SrThBr6 (R-3), +2% biaxial strain in the (0001) plane
functional: GGA-PBEsol
static permittivity: 7.7

Al4In3P4As3 (R3m), pressurized to 3 GPa
functional: HSE
remark: without LO-TO splitting
top optical phonon: 475 cm-1

Al2LaSi2 (P-3m1), +3% biaxial (0001) strain at constant perpendicular cell length
functional: HISS
density of states within about 0.2 eV of the Fermi level: 0.310 states/eV per atom
energy relative to the unstrained cell: 20.94 meV/atom
mean in-plane stress, positive in tension: 4.766 GPa

Be4RbAs3 (P4/mmm)
functional: GGA-PBEsol
remark: doubtful
mean electronic relative permittivity: 9.024
mean lattice thermal conductivity at 300 K: 5.012 W/(m K)
lattice thermal conductivity across the c axis at 300 K: 6.693 W/(m K)
lattice thermal conductivity along the c axis at 300 K: 1.649 W/(m K)
mean lattice thermal conductivity at 300 K with a single isotope of each element: 5.030 W/(m K)
long-wavelength refractive index (mean over directions): 3.004

CdAl4P4S (R3m)
functional: GGA-PBEsol
volume: 21.1 Å³/atom

Al4RhCu3 (Cmmm)
functional: GGA-PBEsol
density of states within about 0.2 eV of the Fermi level: 0.208 states/eV per atom
shear modulus (Hill average): 59.96 GPa
Young's modulus (Hill average): 159.2 GPa
Poisson's ratio (Hill average): 0.327
longitudinal speed of sound in a polycrystal: 6.019 km/s
transverse speed of sound in a polycrystal: 3.050 km/s

CrCu2S4 (I-42m)
functional: PBEsol+DMFT
largest lasting moment of a d shell in the paramagnet: 0.008 μB
largest instantaneous moment of a d shell: 1.848 μB

Zn2YCaGe2 (P-3m1)
functional: PET-OMat-S (machine-learned potential)
remark: without LO-TO splitting
top optical phonon: 247 cm-1

AlSiP (R3m), +2.25% isotropic strain within the (11-20) plane
functional: AK13
computed band gap: 2.01 eV

AlGa2InP4 (I-4)
functional: evGW@r2SCAN
computed smallest direct gap: 2.516 eV

Rh2In2Sn (P-3m1), +3% biaxial strain in the (0001) plane
functional: GGA-PBEsol
remark: without LO-TO splitting
top optical phonon: 209 cm-1

CoO (P42/mmc)
functional: r²SCAN
remark: doubtful: it relaxed to a cell whose proportions differ from the given one's by over 8%; without LO-TO splitting
top optical phonon: 738 cm-1
observed: CoO (rocksalt, paramagnetic, Fm-3m): highest zone-centre phonon 335.7 cm⁻¹ (single crystal, 295 K, infrared reflectivity)

CdGeSe2 (P4/mmm)
functional: SevenNet-0 (machine-learned potential)
bulk modulus: 58 GPa

Al2Mo5Ru (P-4m2)
functional: r²SCAN
density: 8.838 g/cm³
mean distance to the nearest neighbour: 2.521 Å
lattice constant a: 4.914 Å
lattice constant c: 4.939 Å
mean distance from the Ru site to its 14 nearest neighbours: 2.859 Å

Al2GaPAs2 (P3m1), +2.4% isotropic strain within the (0001) plane
functional: GFN1-xTB (tight binding)
energy relative to the unstrained cell: 9.993 meV/atom
mean in-plane stress, positive in tension: 2.939 GPa

In2GaAlAs4 (P3m1)
functional: BEEF-vdW
volume: 27.0 Å³/atom

Sn2CdPbSe4 (P2/m)
functional: DFT-LDA
volume: 25.1 Å³/atom

B2NAs (P-4m2), pressurized to 5 GPa
functional: r²SCAN
change in volume: -2.294 %

As4S3O (P1)
functional: rVV10
lowest optical phonon at the zone centre (negative if imaginary): 47.34 cm⁻¹

TiPbO3 (P2_1/m)
functional: PET-OMAD-S (machine-learned potential)
volume: 15.4 Å³/atom
observed: TiPbO3 (P4mm): volume 12.67 Å³/atom (158 K, diffraction)

Zn3Cd4Se7 (R3m)
functional: r²SCAN
energy of formation: -0.77 eV/atom

ZnAgGaPt (P4mm)
functional: vdW-DF3-opt2
density of states within about 0.2 eV of the Fermi level: 0.330 states/eV per atom

GaNiMg (I4mm)
functional: GGA-PBEsol
elastic constant C13: 64.49 GPa
elastic constant C33: 105.2 GPa
elastic constant C44: 75.59 GPa
Poisson's ratio (Hill average): 0.277
longitudinal speed of sound in a polycrystal: 5.032 km/s
transverse speed of sound in a polycrystal: 2.796 km/s

Al4P3As (P-4m2)
functional: MN12-SX
computed smallest direct gap: 2.256 eV

NiCuO2 (Pmmm)
functional: r²SCAN
remark: doubtful
highest zone-centre vibration of the computed cell: 499.2 cm⁻¹

KNaGe2H6 (Pm)
functional: PBEsol+D3(BJ)
remark: doubtful: it includes the strain energy of another functional's geometry
energy of mixing from KGeH3 and NaGeH3 in the P21/m structure: 13.56 meV/atom

MgBaAsH (P4/nmm)
functional: DFT-LDA
remark: doubtful
mean electron mass: 0.57 m_e

Sc3Cu3SeS5 (P31m)
functional: GGA-PBEsol
lowest optical phonon at the zone centre (negative if imaginary): 34.91 cm⁻¹

Sn4Cd3ZnBa4 (Imm2)
functional: SOGGA
remark: doubtful: it includes the strain energy of another functional's geometry
energy of mixing from BaZnSn and BaCdSn in the P63/mmc structure: 5.754 meV/atom

ZnSi3 (P-6m2)
functional: HSE
energy of formation: 0.52 eV/atom

w-BAs, +1% isotropic strain within the (10-10) plane
functional: GGA-PBEsol
volume: 13.9 Å³/atom
observed: unstrained BAs (F-43m): volume 13.63 Å³/atom (diffraction)

SnCdCa2N (P4/mmm)
functional: MACE-MPA-0 (machine-learned potential)
lowest optical phonon at the zone centre (negative if imaginary): 19.07 cm⁻¹